DFT results

Within r²SCAN, a (101) slab of yttrium carbide Y3C5 (P4/mmm) is found to have a work function of 2.97 eV. A (02-21) slab of strontium digermanide (P-3m1) was studied in r2SCAN+rVV10, where its work function equals 3.61 eV. The (114) surface of MnPd2Ag (I4/mmm) was studied in r²SCAN, where its work function equals 4.41 eV. Within r²SCAN, a (20-21) slab of C40 tantalum disilicide (P6422) is found to have a work function of 4.43 eV. When TaSi2 (P6422) is measured, the work function is 4.75 eV. Within LDA, a (112) slab of D023-ZrGa3 is found to have a work function of 4.41 eV. Within r²SCAN, a (210) slab of iron cobalt boride FeCo2B (Pnma) is found to have a work function of 4.36 eV. The (321) surface of Ca2Ni3Si5 (Ibam) (no spin) was studied in r²SCAN, where its work function equals 4.01 eV. A (001) slab of hafnium vanadium carbide Hf2V2C3 (C2/m) was studied in r²SCAN, where its work function equals 3.99 eV. A (013) slab of niobium nickel silicide NbNiSi (Pnma) (non-spin-polarized) was studied in r²SCAN, where its work function equals 4.39 eV. Within r2SCAN+rVV10, the (001) surface of TeSe4I (C2/m) is found to have a work function of 5.42 eV. Within r²SCAN, a (10-10) slab of Co2Al intermetallic (P-3m1) is found to have a work function of 4.40 eV. A (111) slab of zirconium aluminum germanide Zr4AlGe (I422) was studied in r²SCAN, where its work function equals 3.76 eV. Within r²SCAN, a (0001) slab of chromium(III) telluride (P-31c) is found to have a work function of 4.68 eV. A (02-21) slab of cobalt palladium antimonide CoPdSb2 (P-3m1) was studied in r2SCAN+rVV10, where its work function equals 4.73 eV. A (001) slab of TbB2C2 (P4/mbm) was studied in r²SCAN, where its work function equals 3.23 eV. The (10-10) surface of LaCo2Ga9 (P6/mmm) (no spin) was studied in GGA-PBEsol, where its work function equals 3.55 eV.